Calculated properties

compound & symmetry & system & theory & remark & result & experiment \\
\hline
TiSnS4 & P2/m & - & PBE+D3(BJ) & - & volume 20 Å³ per atom & - \\
Au2Cu & P-3m1 & (0001) slab, 13.3 Å slab & WC & - & work function 5.0 eV & - \\
Y3AlN4 & P-43m & - & DFT (PBEsol) & - & lattice constant a 5.014 Å; density 4.608 g/cm³; mean distance to the nearest neighbour 2.076 Å; mean distance from Y to its 4 nearest neighbours 2.244 Å & - \\
RuSeTe & Pmn21 & - & PET-OMAD-S (machine-learned potential) & - & energy of formation -0.4 eV per atom & - \\
Co & Fm-3m & (001) surface, 19.1 Å film & RPBE & - & work function 3.8 eV & Co (fcc, Fm-3m): work function = 5 eV \\
B2 FeCo & - & (110) slab, 5.9 Å slab & DFT (PBEsol) & - & density of states within about 0.2 eV of the Fermi level 0.768 states/eV per atom; spin polarisation near the Fermi level -53.09 %; largest spin moment on one atom 2.803 μB & - \\
Al3P2As & P3m1 & (11-20) surface, 9.8 Å film & DFT (PBE) & doubtful: it includes the strain energy of another functional's geometry & surface energy 0.8 J/m² & - \\
In2Ga2AlSb2As3 & Cm & - & TPSS & doubtful: it includes the strain energy of another functional's geometry & energy of mixing from In2Ga2AlSb5 and In2Ga2AlAs5 in the Cm structure 3.585 meV/atom & - \\
CoNiF4 & Cmmm & iron incorporated on the cobalt sublattice (Fe_Co), 1/4 substitution & DFT (PBE) & - & substitution energy -0.7 eV & - \\
orthorhombic PdS2 & Pbca & sheet, 1 layer & rVV10 & - & mean distance to the nearest neighbour 2.204 Å; height between the outermost atoms 1.312 Å; lattice constant a 5.507 Å; lattice constant b 5.615 Å & - \\
ordered PbSe0.5Te0.5 & R-3m & neutral selenium monovacancy (V_Se), 28-site supercell, all Δμ = 0 relative to the elemental phases & DFT (LDA) & doubtful & defect formation energy 2.0 eV & - \\
Ga3Al3AsSb5 & P1 & neutral arsenic-on-gallium antisite (As_Ga) (next to 1 As and 3 Sb), 24-site supercell, all Δμ = 0 relative to the elemental phases & PBE+D3(BJ) & doubtful: it includes the strain energy of another functional's geometry & defect formation energy 1.5 eV & - \\
LaLuO3 & P3m1 & (11-20) surface, 5.6 Å film & HSE06@PBE & - & theoretical band gap 4.1 eV & bulk LaLuO3 (perovskite, Pnma): optical gap = 5.6 eV \\
Mo & Im-3m & (110) surface, 6.7 Å film & DFT (r2SCAN) & - & work function 4.7 eV & work function = 4.95 eV ((110) face) \\
YScAlN3 & C2/c & - & hybrid DFT (HSE06) & - & theoretical band gap 1.7 eV & - \\
AlBCO & P3m1 & - & rev-vdW-DF2 & - & lowest optical phonon at the zone centre (negative if imaginary) 135.6 cm⁻¹ & - \\
TiTaNbAl9 & Cm & - & PET-OMAD-S (machine-learned potential) & - & shear modulus (Hill average) 86.95 GPa; Young's modulus (Hill average) 207.5 GPa; highest zone-centre vibration of the computed cell 343.9 cm⁻¹; energy of mixing from TiNb2Al9 and TiTa2Al9 in the C2/m structure -0.248 meV/atom; Poisson's ratio (Hill average) 0.193; longitudinal speed of sound in a polycrystal 6.759 km/s & - \\
BaCo2As2 & I4/mmm & (101) slab, 3.7 Å slab & DFT (r2SCAN) & doubtful: it includes the strain energy of another functional's geometry & surface energy 0.9 J/m² & - \\
willemite-II Si3N4 & I-43d & V substituting for Si, 1 in 12 & DFT (PBEsol) & doubtful: it includes the strain energy of another functional's geometry & substitution energy 1.9 eV & - \\
B1 ZrC & - & (001) slab, 4.7 Å slab & rVV10 & - & density of states within about 0.2 eV of the Fermi level 0.108 states/eV per atom & - \\
RuCoAl2 & P21 & - & DFT (LDA) & - & shortest distance between two atoms 2.350 Å & - \\
GaAlAsSb & P3m1 & (11-20) surface, 6.3 Å film & DFT (PBE) & - & ionization potential 5.0 eV & - \\
YInAl2O6 & Imm2 & - & DFT (PBEsol) & - & mean electron mass 0.38 electron masses & - \\
InGa2AlP4 & C2 & - & GFN1-xTB (tight binding) & - & volume 23 Å³ per atom & - \\
PbHfS3 & Pnma & (010) slab, 7.6 Å slab & DFT (PBE) & - & theoretical smallest direct gap 1.990 eV & - \\
LaHg2 & P6/mmm & - & DFT (PBEsol) & - & density of states within about 0.4 eV of the Fermi level 0.678 states/eV per atom & - \\
Al4PSbAs2 & I-4 & - & DFT (PBEsol) & doubtful & static permittivity 12 & - \\
orthorhombic SnSe & Pnma & 2D sheet, N = 3 layers & DFT (LDA) & - & ionization potential 4.6 eV & SnSe (orthorhombic (GeS-type, Pnma)): ionisation energy = 4.92 eV ((100) face, XPS secondary cut-off) \\
TaVO5 & P21/m & (001) slab, 12.4 Å slab & DFT (r2SCAN) & - & surface energy 0.7 J/m² & - \\
RuNiGeSi & P21 & - & DFT (PBE) & - & lowest optical phonon at the zone centre (negative if imaginary) 105.2 cm⁻¹ & - \\
zinc-blende GaAs & F-43m & (110) surface, 12.2 Å film & DFT (PBEsol) & - & electron affinity 4.0 eV & electron affinity = 4.07 eV (single crystal, (110) face, photoelectric threshold minus gap) \\
Ti3C2F & P-4m2 & - & DFT (r2SCAN) & - & density of states within about 0.4 eV of the Fermi level 0.656 states/eV per atom & - \\